PBEsol run on Ge5N8Sn [No. 6], biaxial ε∥ = +2.4%, (001) plane finished: cell parameter a = 8.295 Å, lattice parameter b = 3.212 Å, cell parameter along the c axis = 8.138 Å, mass density = 5.273 g/cc, mean distance to the closest neighbouring atom = 1.857 Å, minimum first-shell coordination distance d_min of N = 1.806 Å
PBEsol run on MgAl2S2Se2 [I41md], +3.6% biaxial strain in the (001) plane finished: cell parameter a = 7.638 Å, cell parameter along the c axis = 9.953 Å, mass density = 3.436 g/cc, mean distance to the closest neighbouring atom = 2.450 Å, minimum first-shell coordination distance d_min of Mg = 2.459 Å, maximum first-shell bond length around magnesium = 2.548 Å
PBEsol run on K2O6TaV [No. 38], biaxial ε∥ = -0.75%, (001) plane finished: cell parameter a = 7.536 Å, lattice parameter b = 5.612 Å, cell parameter along the c axis = 5.757 Å, mass density = 5.540 g/cc, mean distance to the closest neighbouring atom = 1.991 Å, minimum first-shell coordination distance d_min of K = 2.698 Å
PBE+D3(BJ) run on AsFPSb2 [No. 12] finished: cell parameter a = 10.90 Å, lattice parameter b = 3.917 Å, cell parameter along the c axis = 11.27 Å, mass density = 5.638 g/cc, mean distance to the closest neighbouring atom = 2.376 Å, ∠(a, c) of the conventional cell = 115.6 degrees
PBEsol run on rock salt AsLa, at 4 GPa finished: cell parameter a = 6.011 Å, mass density = 6.540 g/cc, mean distance to the closest neighbouring atom = 3.005 Å, minimum first-shell coordination distance d_min of La = 3.005 Å, maximum first-shell bond length around lanthanum = 3.005 Å, ΔV/V0 = -4.915 %; vs lab value: AsLa (NaCl type (B1), Fm-3m) at ambient pressure: a = 6.13 Å
PBE run on In3PSb2 [No. 119], biaxial ε∥ = +0.5%, (001) plane finished: cell parameter a = 4.558 Å, cell parameter along the c axis = 19.11 Å, mass density = 5.178 g/cc, mean distance to the closest neighbouring atom = 2.753 Å, minimum first-shell coordination distance d_min of In = 2.665 Å, maximum first-shell bond length around indium = 2.842 Å
PBE run on Cs4Cu6Te5 [No. 157], biaxial ε∥ = +0.8%, (11-20) plane finished: cell parameter a = 10.73 Å, cell parameter along the c axis = 6.290 Å, mass density = 4.149 g/cc, mean distance to the closest neighbouring atom = 2.824 Å, minimum first-shell coordination distance d_min of Te = 2.453 Å, maximum first-shell bond length around tellurium = 2.477 Å
PBE+D3(BJ) run on β-InSe finished: cell parameter a = 4.033 Å, cell parameter along the c axis = 16.77 Å, mass density = 5.447 g/cc, mean distance to the closest neighbouring atom = 2.661 Å; vs lab value: a = 4, c = 16.62 Å (powder, X-ray diffraction), density 5.55 g/cm³ (hexagonal)
PBEsol run on AuInO [No. 67], biaxial ε∥ = -1%, (100) plane finished: cell parameter a = 6.282 Å, lattice parameter b = 8.391 Å, cell parameter along the c axis = 4.455 Å, mass density = 9.270 g/cc, mean distance to the closest neighbouring atom = 2.112 Å, minimum first-shell coordination distance d_min of Au = 2.012 Å
PBE run on HfO8Ti3 [No. 12], biaxial ε∥ = +2.4%, (001) plane finished: cell parameter a = 9.612 Å, lattice parameter b = 6.238 Å, cell parameter along the c axis = 4.578 Å, mass density = 5.446 g/cc, mean distance to the closest neighbouring atom = 2.000 Å, minimum first-shell coordination distance d_min of Ti = 1.977 Å
PBEsol run on Co4B3 [C2/c], +1.5% uniaxial strain along [010] finished: cell parameter a = 6.210 Å, lattice parameter b = 4.917 Å, cell parameter along the c axis = 7.514 Å, mass density = 7.887 g/cc, mean distance to the closest neighbouring atom = 1.947 Å, minimum first-shell coordination distance d_min of B = 1.867 Å
PBEsol run on GeSi [No. 44], biaxial ε∥ = -1%, (001) plane finished: cell parameter a = 3.877 Å, lattice parameter b = 6.706 Å, cell parameter along the c axis = 6.831 Å, mass density = 3.767 g/cc, mean distance to the closest neighbouring atom = 2.365 Å, minimum first-shell coordination distance d_min of Si = 2.356 Å
PBE+D3(BJ) run on Re2S4Se3TeW2 [No. 6], at 1.5 GPa finished: cell parameter a = 5.580 Å, lattice parameter b = 3.198 Å, cell parameter along the c axis = 12.41 Å, mass density = 9.244 g/cc, mean distance to the closest neighbouring atom = 2.444 Å, minimum first-shell coordination distance d_min of Re = 2.360 Å
PBE run on Ba2BiS6Sb [No. 12], uniaxially strained by +3% along [100] finished: cell parameter a = 12.87 Å, lattice parameter b = 7.200 Å, cell parameter along the c axis = 7.471 Å, mass density = 4.746 g/cc, mean distance to the closest neighbouring atom = 2.692 Å, minimum first-shell coordination distance d_min of Bi = 2.760 Å
PBE run on HfZrNbN3 [P21/m] finished: cell parameter a = 5.584 Å, lattice parameter b = 3.181 Å, cell parameter along the c axis = 7.798 Å, mass density = 9.700 g/cc, mean distance to the closest neighbouring atom = 2.219 Å, ∠(a, c) of the conventional cell = 90.28 degrees
PBE run on Cu2SeTe [No. 187] finished: cell parameter a = 4.052 Å, cell parameter along the c axis = 5.362 Å, mass density = 7.265 g/cc, mean distance to the closest neighbouring atom = 2.640 Å, minimum first-shell coordination distance d_min of Te = 2.721 Å, maximum first-shell bond length around tellurium = 2.721 Å